First-principles data

We ran hybrid DFT (HSE06) on chalcopyrite CuBS2 (-1% axial strain in the [110] direction) and found that its calculated smallest direct gap is 2.829 eV. In experiments on unstrained CuBS2 (I-42d), the band gap is 3.61 eV (powder, UV-Vis diffuse reflectance).
When hcp Co (P63/mmc, #194) (strained +3% in shear between [1-100] and [0001]) is calculated with LDA (VWN), the density of states within about 0.2 eV of the Fermi level is 0.892 states/eV per atom, the mean Fermi velocity is 3.373 10⁵ m/s, the spin polarisation near the Fermi level is -57.16 % and the largest spin moment on one atom is 1.592 μB. In the lab, unstrained Co (P63/mmc) shows an ordered moment of 1.71 μB (powder, for Co).